1. Y3Si6N11 (P4bm), -0.75% biaxial strain in the (110) plane: PET-MAD-S 1.6 (machine-learned potential) volume 12 Å³ per atom
2. orthorhombic YSc4GaN6 (Cmmm): r²SCAN+rVV10 volume 12 Å³ per atom
3. olivine LiFePO4: PBE (remark: not the ground state) volume 11 Å³ per atom; vs observed: volume 10.39 Å³/atom (293 K, diffraction)
4. rhombohedral HfZrCN (R3m), (0001)-plane biaxial strain: -3%: SevenNet-l3i5 (machine-learned potential) volume 12 Å³ per atom
5. monoclinic ordered ZnS0.25Se0.75 (Cc): MACE-MPA-0+D3(BJ) (machine-learned potential) volume 22 Å³ per atom
6. Cu2InAlO4 (C2/m), -0.8% uniaxial strain along [010]: LDA volume 11 Å³ per atom
7. tetragonal K4Cd2CS2 (P4/mmm), at 1.5 GPa: PET-OMat-S (machine-learned potential) volume 26 Å³ per atom
8. monoclinic Ti5Cr2N7 (C2/m), ordered C2/m structure with 33% unlike-atom pairs: SevenNet-0 (machine-learned potential) volume 9 Å³ per atom
9. rhombohedral BaTi2ZrO6 (R32), at 6 GPa: PBEsol volume 12 Å³ per atom
10. B3PAs2 (Imm2), +1.6% biaxial strain in the (100) plane: GFN1-xTB (tight binding) volume 13 Å³ per atom
11. tetragonal ordered In0.2Ga0.8P (I-4): GFN1-xTB (tight binding) volume 23 Å³ per atom
12. tetragonal PbSiGe2 (P-4m2), (001)-plane biaxial strain: +1%: rev-vdW-DF2 volume 27 Å³ per atom
13. monoclinic ZrTi2SnTe8 (C2/m), -2.25% [010] uniaxial strain: PBE+D3(BJ) volume 28 Å³ per atom
14. hexagonal PdNi (P-6m2), (10-10)-plane biaxial strain: +1.5%: MEAM (force field) volume 13 Å³ per atom
15. CuAl3 (P4/mmm): PBE volume 15 Å³ per atom
16. cubic NdRh3C (Pm-3m): PBEsol volume 14 Å³ per atom